First-principles data

With MEAM (force field), we obtain for TiAl [P4/nmm] (-1.5% uniaxial strain along [100]) a V/N of 16.7 A^3/atom.

With DFT-PBE, we obtain for Ca3ReH7 [P63/mmc] an average electron effective mass of 0.92 m_e.

With DFT-PBEsol, we obtain for LuScTa2O8 [P2] (-2% uniaxial strain along [001]) a calculated min. direct gap of 4.204 eV.

Calculations on ScNi5 [P6/mmm] with MACE-MPA-0 (machine-learned potential) yield a V/N of 12.9 A^3/atom. As measured, ScNi5 (P6/mmm) has a volume of 12.34 Å³/atom (diffraction).

Calculations on LaLuNb₂O₈ [C2] with DFT (LDA) yield an average nearest-neighbor distance at the 8-coordinate Lu site of 2.314 Å.

With revPBE, we obtain for Ba₂TiTaO₆ [P4/mmm] (+2.4% axial strain along [001] at fixed cross-section) a density of electronic states g(E) within roughly 0.2 eV on either side of the Fermi level of 0.274 states/eV per atom, an elastic strain energy of 5.687 meV per atom and a uniaxial stress (+ tensile, − compressive) of 4.968 GPa.

With DFT-PBEsol, we obtain for MgCdZnO₃ [P3m1] (biaxially strained by -1% in the (112̄0) plane) an average electron effective mass of 0.20 m_e.

Calculations on Ti₇CN₆ [R3̄m] (uniaxial strain ε = -1.2% along [11̄00]) with PET-MAD-S 1.6 (machine-learned potential) yield a V/N of 9.6 A^3/atom.